DFT results

RuPdNi2Ge4 (space group Pm) by SevenNet-0 (machine-learned potential) → formation enthalpy -0.35 eV atom⁻¹
hexagonal Sn3As4 (space group P6_3/m, hexagonal) by PBE+D3(BJ) (remark: doubtful: it includes the strain energy of another functional's geometry) → formation enthalpy 0.22 eV atom⁻¹
triclinic LiAuS2 (space group P-1, triclinic), ordered P-1 structure with 46% unlike-atom pairs by PBE → formation enthalpy -0.38 eV atom⁻¹
hexagonal LuS (lutetium monosulfide) (space group P6_3mc, hexagonal) by revPBE (remark: doubtful: it includes the strain energy of another functional's geometry) → formation enthalpy -1.25 eV atom⁻¹; vs experiment: LuS (Fm-3m): formation enthalpy -416.6 kJ/mol (powder, 298 K, Knudsen effusion mass spectrometry with Gibbs-Duhem integration)
orthorhombic CoNi2Si6 (space group Immm, orthorhombic) by vdW-DF-cx (remark: doubtful: it includes the strain energy of another functional's geometry) → formation enthalpy -0.45 eV atom⁻¹
monoclinic Pt3NiGe2Si2 (space group Pm, monoclinic) by r2SCAN (remark: doubtful: it includes the strain energy of another functional's geometry) → formation enthalpy -0.52 eV atom⁻¹
orthorhombic NiIn3 (space group Immm, orthorhombic) by MACE-MPA-0 (machine-learned potential) → formation enthalpy -0.04 eV atom⁻¹
SrPbZrRuO6 (space group I-4) by PBEsol → formation enthalpy -2.25 eV atom⁻¹
LuPt4P2 (space group P42/mnm) by PBEsol → formation enthalpy -0.79 eV atom⁻¹
NaKO (space group F-43m) by SevenNet-0 (machine-learned potential) → formation enthalpy -1.07 eV atom⁻¹
ZrSi3O8 (space group P3m1) by PBE → formation enthalpy -2.85 eV atom⁻¹
tetragonal GeSb2S4 (space group I-4m2, tetragonal) by LAK → formation enthalpy -0.10 eV atom⁻¹
BaSrCu2O4 (space group Amm2) by revTPSS (remark: doubtful: it includes the strain energy of another functional's geometry) → formation enthalpy -1.63 eV atom⁻¹
cubic Cu3Mg3P4 (space group P-43m, cubic) by PBEsol → formation enthalpy -0.21 eV atom⁻¹
Zn2Ga2O5 (space group P63/mmc) by SevenNet-l3i5 (machine-learned potential) → formation enthalpy -1.63 eV atom⁻¹
Sn4SeSTe2 (space group P4/mmm) by PBEsol → formation enthalpy -0.31 eV atom⁻¹